Task: estimate the r2SCAN result for C₁₂Na in P6/mmm (remark: doubtful: it includes the strain energy of another functional's geometry).
Answer: heat of formation -0.10 eV atom⁻¹

Task: estimate the r2SCAN result for CuNaSe in P4/nmm.
Answer: volume 18.8 Å^3/atom
When it is measured, the volume is 19.11 Å³/atom (diffraction).

Q: What does PBEsol give for CaGeLi₂O₄ in I4̄2m (biaxially strained by -1% in the (001) plane)?
A: The min. optical phonon freq. at Γ (imag. as negative) is 180.7 cm-1 and the mean clamped-ion dielectric constant is 3.363.

Task: estimate the PET-OMat-S (machine-learned potential) result for C₃N₃Nb₂Zr₄ in P3̄m1.
Answer: min. optical phonon freq. at Γ (imag. as negative) 87.42 cm-1

Q: What does PET-OMat-S (machine-learned potential) give for AlBi₂O₆Sc in R3?
A: The elastic tensor component C44 is 48.94 GPa, the Poisson's ratio (Hill) is 0.286, the longitudinal sound velocity vl (polycrystalline) is 4.934 km/s, the aggregate shear-wave velocity VS is 2.703 km/s and the Debye characteristic temperature from elastic data is 384.5 K.

Task: estimate the PBEsol result for Ir₃LaSi₂ in P6/mmm (biaxially strained by -3% in the (0001) plane) (remark: doubtful).
Answer: electronic density of states near the Fermi level (within about 0.2 eV) 0.368 states/eV per atom

Task: estimate the LDA result for AlGa₂LuS₆ in R3.
Answer: mass per unit volume 4.764 g/cc, mean distance to the closest neighbouring atom 2.387 Å, a 6.207 Å, unit-cell parameter c 16.73 Å and average nearest-neighbor distance at the 6-coordinate Lu site 2.614 Å

Q: What does PET-OMat-S (machine-learned potential) give for Si₂SrZn₂ in P3̄m1?
A: The heat of formation is -0.09 eV atom⁻¹.

Q: What does revPBE give for PtS₂Se₂Ta in P3̄m1?
A: The theoretical band gap is 0.00 eV.

Q: What does PBE give for BN₆Sc₄Y in P4mm (remark: doubtful: it includes the strain energy of another functional's geometry)?
A: The heat of formation is -1.23 eV atom⁻¹.

Task: estimate the PBEsol result for BP₂Sb in P3m1.
Answer: electronic density of states near the Fermi level (within about 0.2 eV) 0.247 states/eV per atom and average electron speed at the Fermi level 11.81 10⁵ m/s

Task: estimate the PBEsol result for ordered Cd₀.₅Zn₀.₅Te in R3m.
Answer: volume 30.7 Å^3/atom

Task: estimate the PET-OMat-S+D3(BJ) (machine-learned potential) result for Cd2ZnCl6 in C2/m.
Answer: heat of formation -1.34 eV atom⁻¹

Task: estimate the rVV10 result for Na2PtH6 in Fm-3m (+1% biaxial strain in the (001) plane).
Answer: energy relative to the unstrained structure 0.245 meV/atom and average in-plane normal stress (+ tensile, − compressive) 0.487 GPa

Q: What does GFN1-xTB (tight binding) give for B1 GaP?
A: The incompressibility is 81 GPa.
Experiment gives GaP (cubic, F-43m) a bulk modulus of 89 GPa.

Q: What does PBEsol give for VPtNi in Pmmm (+1.5% biaxial strain in the (001) plane)?
A: The maximum first-shell Ni–neighbour separation r_max is 2.725 Å and the (001) out-of-plane strain is -1.037 %.

Q: What does PBE+D3(BJ) give for CuS in P4₂/mmc (at 10 GPa)?
A: The electronic density of states near the Fermi level (within about 0.2 eV) is 0.367 states/eV per atom and the average electron speed at the Fermi level is 6.523 10⁵ m/s.

Q: What does PBEsol give for CdMg₃O₈Sn₂ in Imm2?
A: The volume is 12.2 Å^3/atom.

Task: estimate the PBE result for Mo₂S₈VW in Pm.
Answer: electronic density of states near the Fermi level (within about 0.4 eV) 0.419 states/eV per atom

Task: estimate the PBE result for ordered Si₀.₅Ge₀.₂₅Sn₀.₂₅ in Pm (biaxially strained by +4.5% in the (010) plane).
Answer: volume 26.6 Å^3/atom

Task: estimate the PBE result for ordered Sc₀.₅In₀.₅N in R3̄m (+3% strain applied along the [11̄00] axis).
Answer: mean ε_trans -0.637 %

Q: What does PBEsol give for In₃N₈Sc₄Y in Pm (biaxially strained by -1% in the (001) plane)?
A: The average electron effective mass is 0.41 m₀.

Q: What does PBE+D3(BJ) give for ordered GaTe₀.₅Se₀.₅ in P6̄m2 (biaxially strained by -3% in the (0001) plane)?
A: The directionally averaged hole effective mass (harmonic mean) is 0.238 m₀, the energy relative to the unstrained structure is 16.40 meV/atom and the average in-plane normal stress (+ tensile, − compressive) is -3.272 GPa.

Task: estimate the LAK result for HfVN2 in P4/mmm (remark: doubtful: it includes the strain energy of another functional's geometry).
Answer: heat of formation -1.53 eV atom⁻¹

Task: estimate the LDA result for Ca2TiGeN4 in I-4 (-3% biaxial strain in the (001) plane).
Answer: directionally averaged hole effective mass (harmonic mean) 1.875 m₀

Q: What does SevenNet-0 (machine-learned potential) give for AlTaS4 in Cmmm?
A: The volume is 19.9 Å^3/atom.

Task: estimate the r2SCAN result for NbTi3O8 in Pmm2 (-1.2% biaxial strain in the (010) plane) (remark: doubtful).
Answer: electronic density of states near the Fermi level (within about 0.4 eV) 0.317 states/eV per atom

Task: estimate the r2SCANh result for PPbTe₃ in P2₁/c.
Answer: theoretical Eg^dir 1.280 eV

Task: estimate the SevenNet-0 (machine-learned potential) result for CaO₆SrTi₂ in Pmm2.
Answer: heat of formation -3.16 eV atom⁻¹

Q: What does r2SCAN give for Ge₄Sn₃Te₇ in C2/m (biaxially strained by +1.5% in the (010) plane)?
A: The theoretical band gap is 0.00 eV.

Task: estimate the PBE result for YGdV2O6 in P4/mmm (on the lattice of LaGdV2O6) (remark: doubtful).
Answer: spin polarisation near the Fermi level -29.50 %

Task: estimate the PBE result for LaO₃Y in P3m1 (biaxially strained by +1.5% in the (101̄0) plane).
Answer: theoretical band gap 4.04 eV